With HSE, we obtain for LiSbF6 (Fm-3m) a calculated lowest direct bandgap of 7.581 eV.
Calculations on ordered Cd0.5Hg0.5S (R3m) (at 6 GPa) with GGA-PBEsol yield a calculated lowest direct bandgap of 0.154 eV.
Calculations on In2ScN3 (P3m1) (+2% biaxial strain in the (0001) plane, other dimensions held) with DD-RSH-CAM yield a calculated lowest direct bandgap of 1.379 eV.
With mBJ, we obtain for TaK2FrO4 (I-42m) a calculated lowest direct bandgap of 6.112 eV.
With DD-r2SCANH, we obtain for Mg2H2O3 (P-3m1) (-2% uniaxial strain along [11-20]) a calculated lowest direct bandgap of 8.130 eV.
Calculations on Cd3PbSe2Te2 (Amm2) with PBEsol+D3(BJ) yield a calculated lowest direct bandgap of 1.213 eV.
Calculations on CsH2SI (Pmma) (on the lattice of RbH2SI) with GGA-PBEsol yield a calculated lowest direct bandgap of 4.067 eV.
With LDA (VWN), we obtain for VLiTe2 (P63/mmc) (on the lattice of LiNbTe2) a calculated lowest direct bandgap of 0.450 eV.
Calculations on Fr2PdH6 (Fm-3m) with RS-DDH yield a calculated lowest direct bandgap of 5.808 eV.
Calculations on MoW2N6 (C222) (at 1.5 GPa) with DFT-LDA yield a calculated lowest direct bandgap of 0.928 eV.
Calculations on Lu4Ba3O9 (R3) (+2.4% biaxial strain in the (10-10) plane) with TASK yield a calculated lowest direct bandgap of 5.413 eV. When unstrained Lu4Ba3O9 (R3) is measured, the band gap is 5.64 eV (powder, diffuse reflectance).
With GW (G0W0 from r2SCAN), we obtain for AlHI (Immm) (on the lattice of InHI) a calculated lowest direct bandgap of 2.597 eV.